Computed values

[HSE] CdCoOS (space group P4/nmm) (remark: doubtful: the run may have ended in a false, metastable or unconverged electronic or spin state; without LO-TO splitting): top optical phonon = 489 cm-1
[PET-MAD-S 1.6 (machine-learned potential)] NbAs (space group I4_1md), +2.4% biaxial strain in the (100) plane (remark: without LO-TO splitting): top optical phonon = 262 cm-1; vs expt.: NbAs (I41md): highest zone-centre phonon = 268 cm⁻¹ (at room temperature, by Raman spectroscopy, on a single crystal)
[r²SCAN] CsYS2O8 (space group P-3m1), on the lattice of CsScS2O8 (remark: without LO-TO splitting): top optical phonon = 1309 cm-1
[SOGGA] LiNbO2 (space group P63/mmc), -2% biaxial strain in the (10-10) plane (remark: without LO-TO splitting): top optical phonon = 726 cm-1
[GGA-PBEsol] HfPd5 (space group Cmmm) (remark: without LO-TO splitting): top optical phonon = 207 cm-1
[rVV10] ZrPtSSe3 (space group Pm), on the lattice of TiPtSSe3 (remark: without LO-TO splitting): top optical phonon = 379 cm-1
[rVV10] HfSn2S4Se2 (space group Cm), -1.2% biaxial strain in the (001) plane (remark: without LO-TO splitting): top optical phonon = 313 cm-1
[GGA-PBEsol] CaBa4S5 (space group I4/mmm) (remark: without LO-TO splitting): top optical phonon = 289 cm-1
[GGA-PBEsol] kesterite Cu2ZnGeS4 (space group I-4) (remark: without LO-TO splitting): top optical phonon = 363 cm-1
[HSE] Ga2AgZr (space group P4/mmm), -1.5% biaxial strain in the (001) plane (remark: without LO-TO splitting): top optical phonon = 225 cm-1
[GGA-PBEsol] KRb2CsS2 (space group P-4m2), +2.4% uniaxial strain along [100] (remark: without LO-TO splitting): top optical phonon = 177 cm-1
[GGA-PBEsol] Ge3Sn5 (space group R3m) (remark: without LO-TO splitting): top optical phonon = 222 cm-1
[GGA-PBEsol] HfMnF6 (space group R-3) (remark: without LO-TO splitting): top optical phonon = 640 cm-1
[PET-MAD-S 1.6 (machine-learned potential)] InCaSeS (space group R3m), on the lattice of CaYSeS (remark: without LO-TO splitting): top optical phonon = 245 cm-1
[r²SCAN] YBa3 (space group Cmmm) (remark: without LO-TO splitting): top optical phonon = 100 cm-1
[PET-OMAD-S (machine-learned potential)] Ta3NbRh4In2 (space group Amm2) (remark: without LO-TO splitting): top optical phonon = 224 cm-1